First-principles data

Co2FeGa in Fm-3m by DFT (LDA) => calculated band-gap energy 0.00 eV [observed: band gap = 0 eV (metallic, no gap)]
ZrIr3B2 in P6/mmm, on the lattice of ZrCo3B2 by DFT (LDA) => calculated band-gap energy 0.00 eV